formula	symmetry	experimental value	method	result
Na2In2SiS6	Cc	-	GGA-PBE	cell length a 12.146 Å; unit cell dimension b 8.009 Å; c 12.463 Å; β 108.14 degrees
IrS₂	Pnma	a = 19.791, b = 3.567, c = 5.624 Å (diffraction, on the paper's own axes)	HSE06+D3	cell length a 19.497 Å; unit cell dimension b 3.538 Å; c 5.554 Å
SmScO3	Pnma	a = 5.758, b = 7.975, c = 5.531 Å (diffraction, on the paper's own axes)	vdW-DF-cx	cell length a 5.760 Å; unit cell dimension b 7.930 Å; c 5.495 Å
LaCuOTe	P4/nmm	a = 4.181, c = 9.344 Å	RPBE	cell length a 4.227 Å; c 9.598 Å
trigonal Te	-	a = 4.45, c = 5.9 Å (hexagonal)	r2SCAN+rVV10	cell length a 4.466 Å; c 5.949 Å
Na₂SrGeS₄	R3c	a = 23.543, c = 6.946 Å (296 K, diffraction)	PBE0	cell length a 23.743 Å; c 6.961 Å
yttrium gallium garnet (Y₃Ga₅O₁₂)	-	a = 12.27 Å (garnet)	GGA-PBE	cell length a 12.421 Å
rock-salt LiCl	-	a = 5.13 Å (rock-salt (B1), 298 K)	GGA-PBEsol	cell length a 5.063 Å